DFT results

rev-vdW-DF2 run on hexagonal YGa2 [P6/mmm] finished: formation energy = -0.69 eV/atom; vs experiment: formation enthalpy -204.3 kJ/mol (powder, high-temperature direct synthesis calorimetry)
SCAN run on cubic Mo [Im-3m] finished: net magnetic moment = 0.00 μB/atom
PBEsol with its own U and V run on rutile-type MnF2, on the r2SCAN+U structure finished: spin moment of Mn = 4.23 μB; vs experiment: ordered moment 5 μB (rutile, for Mn)
HSEsol run on inverse spinel MgFe2O4 [Imma] (remark: of the electrons alone, at long wavelengths) finished: refractive index = 2.18, birefringence = 0.0737; vs experiment: MgFe2O4 (magnesioferrite, Fd-3m): refractive index 2.39 (at 589 nm)
DFT-PBE run on orthorhombic ZrSnS3 [Pnma] finished: volume = 25.5 Å³/atom; vs experiment: volume 23.63 Å³/atom (295 K, diffraction)
OFR2 run on CaC2 [I4/mmm] finished: formation energy = -0.10 eV/atom; vs experiment: formation enthalpy -59.8 kJ/mol, or -0.207 eV/atom (C11, 298 K)
PET-OMat, harmonic, on a structure that the potential relaxed and DFT didn't run on InTe-II finished: TO phonon at Γ = 67.5 cm⁻¹
rVV10 run on cubic perovskite CsPbCl3 finished: isotropic shear modulus = 9.84 GPa, isotropic Young's modulus = 26.2 GPa, isotropic Poisson's ratio = 0.329, elastic constant C11 = 59.8 GPa, elastic constant C12 = 8.3 GPa, elastic constant C13 = 8.3 GPa; vs experiment: shear modulus 5.67 GPa (cubic perovskite, 323 K, Hill average of single-crystal constants, pulse ultrasonic elastic constants), Poisson's ratio 0.373 (cubic perovskite, 323 K, Hill average of single-crystal constants, pulse ultrasonic elastic constants)